crystal & space group & system & theory & remark & average volume per atom [Å³ per atom] & measured \\
\hline
ZrAuGa & P63/mmc & - & PBEsol & - & 17.7 & - \\
K$_{2}$AlRhSeS$_{3}$ & Cm, no. 8 & 1/1 SL & HSE06 & - & 21.0 & - \\
In2SeSH2 & Pm & 2 + 2 superlattice & PET-OMAD-S+D3(BJ) (machine-learned potential) & doubtful: it relaxed to a cell whose proportions differ from the given one's by over 8% & 20.9 & - \\
Ga$_{2}$B$_{2}$P$_{3}$Sb & P3m1, no. 156 & - & PBEsol & - & 17.0 & - \\
Ir$_{4}$CoPtNi$_{2}$ & P$\bar{4}$m2, no. 115 & 2/2 SL & PBEsol & - & 12.8 & - \\
CaGeN & P4/nmm, no. 129 & - & LDA & - & 15.1 & - \\
ordered Ta$_{0.5}$Nb$_{0.5}$S$_{2}$ & P$\bar{3}$m1, no. 164 & 2/2 SL & r²SCAN+D3(BJ) & - & 19.2 & - \\
Ta2NiRh & Pmm2 & 1 + 1 superlattice & r²SCAN+rVV10 & - & 14.9 & - \\
HfZrAl$_{3}$ & C2, no. 5 & 4/4 SL & PBEsol & - & 18.0 & - \\
SrAuSnPb & C2/m & 2 + 2 superlattice & N12 & - & 28.7 & - \\
HfRh2P2 & P-3m1 & - & PBEsol & - & 15.3 & - \\
Rh$_{2}$PtTi$_{2}$Al$_{2}$ & P2$_{1}$/m, no. 11 & 2/2 SL & PBEsol & - & 15.4 & - \\
Pt2Ag & P-3m1 & - & BLYP & - & 17.1 & - \\
ordered Sr$_{0.5}$Ca$_{0.5}$F$_{2}$ & P4/mmm, no. 123 & 1/1 SL & r²SCAN+rVV10 & - & 14.6 & - \\
Ti3S & Cmcm & - & r²SCAN+SOC & - & 15.0 & - \\
Nb$_{5}$RuGe$_{2}$ & P$\bar{4}$m2, no. 115 & - & PBEsol & - & 16.0 & - \\
TaTiCo2 & Pmmm & 3 + 3 superlattice & PBEsol & doubtful & 13.3 & - \\
Hg$_{2}$OTe & I$\bar{4}$2d, no. 122 & - & PBEsol & - & 24.5 & - \\
MoWCoNi & P4/nmm, no. 129 & 1/1 SL & LDA & doubtful & 12.4 & - \\
Cr4AsP & P4/mmm & 1 + 1 superlattice & LDA & not the ground state & 13.3 & - \\
AgHgAl$_{2}$O$_{4}$ & P$\bar{6}$m2, no. 187 & - & r2SCAN & - & 11.6 & - \\
BaHI & P4/nmm, no. 129 & - & PBEsol & - & 27.4 & volume = 30.56 Å³/atom (diffraction) \\
HfTiGe & P4/nmm, no. 129 & - & PBEsol & - & 17.2 & - \\
ordered VSi$_{0.5}$Ge$_{0.5}$O$_{2}$ & R$\bar{3}$m, no. 166 & 2/2 SL & r2SCAN & - & 11.3 & - \\
Ir₂TaScSb₂ & Pmn2₁ & - & PET-MAD-S 1.6 (machine-learned potential) & - & 20.4 & - \\
InNbO$_{4}$ & Cmcm, no. 63 & - & PET-OMAD-S (machine-learned potential) & - & 14.8 & InNbO4 (P2/c): volume = 11.96 Å³/atom (diffraction) \\
CdHgOTe & P-4 & 2 + 2 superlattice & r2SCAN & - & 24.6 & - \\
Ba2Cu3 & R-3m & - & PBEsol & - & 27.2 & - \\
Cu2ScAlO4 & R-3m & 1 + 1 superlattice & PBEsol & - & 11.3 & - \\
FePtMn$_{2}$Ni$_{4}$ & Amm2, no. 38 & - & PBEsol & - & 11.8 & - \\
Ga2AsP & Pmc21 & 1 + 1 superlattice & HSE03 & - & 21.7 & - \\
Sr2Ca2NiCo3 & Pm & 2 + 2 superlattice & MACE-MPA-0 (machine-learned potential) & - & 24.6 & - \\